First-principles data

NaCaIrH6 [P4/nmm], +0.8% biaxial strain in the (001) plane
functional: r²SCAN
volume: 11 Å3/atom

Ba1 Ce1 Co2 O6 [P4/mmm, no. 123], at 6 GPa
functional: HSE06
largest local magnetic moment (spin contribution): 0.005 μB

Cu1 La1 Pb1 [P6₃mc, no. 186], at the lattice parameters of DyCuPb
functional: HSE06
electronic density of states near the Fermi level (within about 0.2 eV): 0.125 states/eV per atom

C₈H₂₆Al₂N₄ [P1̄, no. 2], at 4.5 GPa
functional: rVV10
directional harmonic mean hole mass ⟨1/mh*⟩⁻¹: 2.819 m_e

Nb2 O5 [P1̄, no. 2]
functional: PET-MAD-S 1.6+D3(BJ) (machine-learned potential)
remark: doubtful: a label or description may not fit the structure that was computed
volume: 14 Å3/atom
lab value: Nb2 O5 (C2/c): volume = 11.91 Å³/atom (diffraction)

Ag6 Ga1 Hg1 [P4/mmm, no. 123]
functional: PET-MAD-S 1.6 (machine-learned potential)
bulk elastic modulus: 81 GPa

cubic perovskite KZnF₃, under biaxial strain of +1.2% in the (110) plane
functional: PBEsol
D_calc: 3.959 g cm⁻³
average nearest-neighbor distance ⟨dNN⟩: 2.197 Å
minimum first-shell coordination distance d_min of K: 2.840 Å
maximum first-shell bond length around potassium: 2.904 Å
εzz (z normal to the (110) plane): -1.046 %
lab value: unstrained KZnF3 (perovskite, Pm-3m): density = 4.02 g/cm³

B2 In1 O6 Sc1 [R3̄, no. 148]
functional: r²SCAN
calculated lowest direct bandgap: 5.146 eV

V2PdAuS4 [P312]
functional: HSE06
calculated Eg: 0.0 eV

F1 Li1 Se1 Sr1 [P4/nmm, no. 129]
functional: r2SCAN-L
E_f: -2.6 eV atom⁻¹

Ge2Sn2TeSSe2 [Cm], at 2 GPa
functional: LDA
calculated lowest direct bandgap: 0.309 eV

MoPtGa [Cmmm], +1% uniaxial strain along [100]
functional: r²SCAN
calculated Eg: 0.0 eV